Simulation summary

rVV10 predicts that BiSbOS₂ (P4/nmm) (under biaxial strain of +1.5% in the (001) plane) has a volume of 22 Å³/atom.

HSE06 predicts that aluminium orthovanadate (F4̄3m) has a lowest optical phonon at the zone centre (negative if imaginary) of 24.57 cm⁻¹.

MACE-MPA-0+D3(BJ) (machine-learned potential) gives Ca5OSe4 (I-4m2) a volume of 29 Å³/atom.

PET-OMAD-S (machine-learned potential) gives MgO (P42/mnm) (-1.5% uniaxial strain along [110], other dimensions held) an energy relative to the unstrained cell of 1.506 meV/atom and a uniaxial stress, positive in tension of -2.580 GPa.

SevenNet-0 (machine-learned potential) gives Ta₆O (C2/m) (under biaxial strain of +1.2% in the (001) plane) an energy relative to the unstrained cell of 1.944 meV/atom and a mean in-plane stress, positive in tension of 1.522 GPa.

r²SCAN gives Rb₂AsBr₅ (I4mm) a volume of 37 Å³/atom.

PBEsol gives In2Al2P3As (R3m) (remark: without LO-TO splitting) a highest zone-center phonon frequency of 432 cm-1.

DD-RSH-CAM gives LiNbTeO6 (R3) a theoretical smallest direct gap of 5.233 eV.

rVV10 gives LaIn2SbTe6 (Pm) a formation energy of -0.5 eV/atom.

PBEsol predicts that Rb₂Au₆Se₃S (Cm) has a mean distance from the Rb site to its 18 nearest neighbours of 3.879 Å.

HSE06 gives TiCuSi₂ (P4/nmm) a volume of 14 Å³/atom.

r²SCAN predicts that AgZnGaAl₂ (I4mm) has a formation energy of 0.1 eV/atom.

HISS gives Sr₂Mg₂Zn₃AgSi₄ (Cm) (remark: doubtful: it includes the strain energy of another functional's geometry) an energy of mixing from SrMgAg2Si2 and SrMgZn2Si2 in the P-3m1 structure of 0.404 meV/atom.

r²SCAN gives Co₃Ag₂Ru₃ (P3m1) (in the Co₃Ag₂Cu₃ lattice) a mean distance to the nearest neighbour of 2.514 Å and a mean distance from the Ru site to its 12 nearest neighbours of 2.628 Å.

r2SCAN+D3(BJ) predicts that zirconium(IV) telluride (R3̄m) has a density of states within about 0.2 eV of the Fermi level of 0.217 states/eV per atom and a mean Fermi velocity of 4.305 10⁵ m/s.

PET-OMat-S (machine-learned potential) gives Ti4RuPd (P4/mmm) a lowest optical phonon at the zone centre (negative if imaginary) of 100.2 cm⁻¹.

PBEsol+D3(BJ) gives MgHgZn₂Te₄ (P3m1) a hole mass (harmonic mean over directions) of 0.141 m_e.

PBEsol+DMFT gives TiRuCoGa (F4̄3m) a largest lasting moment of a d shell in the paramagnet of 0.064 μB, a largest instantaneous moment of a d shell of 1.538 μB and a mass enhancement of the quasiparticles of 1.303.

PBEsol predicts that Ta₂MoWC₃ (R3m) has a lowest optical phonon at the zone centre (negative if imaginary) of 69.70 cm⁻¹, a resistivity from phonons at 300 K (in the basal plane) of 44.33 μΩ cm, a resistivity from phonons at 300 K (along c) of 73.14 μΩ cm, an electron-phonon coupling constant λ of 0.869 and an electrons' mean free path at 300 K of 2.412 nm.

PBEsol gives LaIn₂Al (P4/mmm) a lowest optical phonon at the zone centre (negative if imaginary) of 76.44 cm⁻¹.

HISS predicts that AgZr₃ (I4/mmm) has a lowest optical phonon at the zone centre (negative if imaginary) of 51.95 cm⁻¹.

DD-PBE0 predicts that fluorite-type silicon(IV) oxide (Fm3̄m) has a theoretical smallest direct gap of 4.120 eV. In experiments on SiO2 (P42/mnm), the optical gap is 8.75 eV (single crystal, 290 K, optical absorption threshold).

LDA predicts that gallium(I) chloride (Cmcm) (remark: doubtful: it relaxed to a cell whose proportions differ from the given one's by over 8%; without LO-TO splitting) has a highest zone-center phonon frequency of 320 cm-1.

vdW-DF3-opt1 gives RuAgZn₂ (P4/mmm) (in the RuCuZn₂ lattice) a theoretical band gap of 0.0 eV.

r2SCAN+D3(BJ) gives titanium trisulphide (P2₁/m) a density of 3.248 g/cm³, a mean distance to the nearest neighbour of 2.242 Å, a lattice constant a of 4.977 Å, a lattice constant b of 3.399 Å, a lattice constant c of 8.780 Å and a β of the conventional cell of 97.29 °. Measurements on it find a density of 3.22 g/cm³ (pycnometry) and a = 4.948, b = 3.379, c = 8.748 Å (single crystal, single-crystal X-ray diffraction, on the paper's own axes).

PET-OMAD-S (machine-learned potential) predicts that ZrTiCu₂Si₄ (P4mm) has a volume of 14 Å³/atom.

r²SCAN gives Ba₄B₂O₆BrCl (P3m1) a formation energy of -3.0 eV/atom.

HSE06 predicts that MgCd₆Se₅Te₂ (R3m) has a theoretical smallest direct gap of 0.905 eV.

HSE06 predicts that NbTaV (Imma) has a theoretical band gap of 0.0 eV.

WC gives Ba₂SrCaO₄ (P2/m) a theoretical band gap of 2.3 eV.

PBEsol predicts that Ba₂Mg₂SeS₃ (Pmm2) (-1% uniaxial strain parallel to [001]) has a lowest optical phonon at the zone centre (negative if imaginary) of 48.52 cm⁻¹, a mean electronic relative permittivity of 5.394 and a long-wavelength refractive index (mean over directions) of 2.322.

r²SCAN predicts that InCu2Ga3O6 (C2/m) has a density of 6.507 g/cm³, a mean distance to the nearest neighbour of 1.942 Å, a lattice constant a of 5.171 Å, a lattice constant b of 8.889 Å, a lattice constant c of 6.294 Å and a β of the conventional cell of 105.2 °.